Simulation summary

compound & symmetry & case & functional & remark & result & observed \\
\hline
AlMoS3 & R-3 & - & DFT-r2SCAN & - & calculated band gap 0.32 eV & - \\
PdAlF5 & C2/c & - & DFT-r2SCAN & - & volume 12.2 Å³/atom & - \\
Sr₂₄MoSi₇O₈ & Pm & - & r2SCANh & - & formation energy -1.37 eV/atom & - \\
CsBa₁₄GdNi₁₆O₃₂ & Pm & - & r2SCAN+U & the magnetic order is undecided & largest atomic moment 6.88 μB; magnetisation 0.06 T; lead of parallel spins over the best other order 0.0 meV per magnetic atom & - \\
(001) LiTlSe₂ surface & I4̄2d & - & DFT-r2SCAN & - & surface energy 0.37 J/m2 & - \\
(012) Gd₂Pd₂O₇ surface & P2₁ & - & DFT-r2SCAN & may be polar & surface energy 1.39 J/m2 & - \\
(010) PbBiO₂Cl surface & Cmcm & - & DFT-r2SCAN & - & surface energy 0.31 J/m2 & - \\
Bi₂Mn₄O₁₇ & P1̄ & - & r2SCAN+rVV10 & - & volume 14.5 Å³/atom & - \\
Ga₃F₈ & C2/c & neutral V_Ga & DFT-r2SCAN & - & change of the net moment by a vacancy 1 μB & - \\
Sb4OS3Br4 & P1 & - & DFT-r2SCAN & - & volume 28.4 Å³/atom & - \\
Cs2CaSiO4 & I-4 & - & DFT-r2SCAN & - & formation energy -2.67 eV/atom & - \\
MgSnP2 & P-4m2 & - & the study of doping limits (r2SCAN+rVV10, against HSE06's band edges) & - & p-type doping limit above the valence-band top 0.70 eV; n-type doping limit below the conduction-band bottom -0.31 eV & - \\
calcium orthovanadate & Fddd & - & DFT-r2SCAN & - & bulk modulus 86 GPa & Ca3V2O8 (trigonal whitlockite-related, R3c): bulk modulus 69 GPa (296 K, high-pressure synchrotron powder XRD) \\
AcB₃O₆ & C2/c & - & DFT-r2SCAN & - & formation energy -2.99 eV/atom & - \\
TiMo₂Ga₂B₄ & Immm & - & DFT-r2SCAN & - & bulk modulus 235 GPa & - \\
MnIr₂ & I4/mmm & - & DFT-r2SCAN & - & density 17.60 g/cm³; energy above competing phases 49 meV/atom; cohesive energy 6.10 eV/atom; states at Fermi level 0.68 per eV per atom & - \\